DFT-r2SCAN run on Sc₃TaO₇ in #8 finished: V/N = 13 Å³ per atom
DFT-r2SCAN run on CaGa₂O₄ in #227 finished: V/N = 12 Å³ per atom; vs measured: CaGa2O4 (P21/c): volume = 13.29 Å³/atom (diffraction)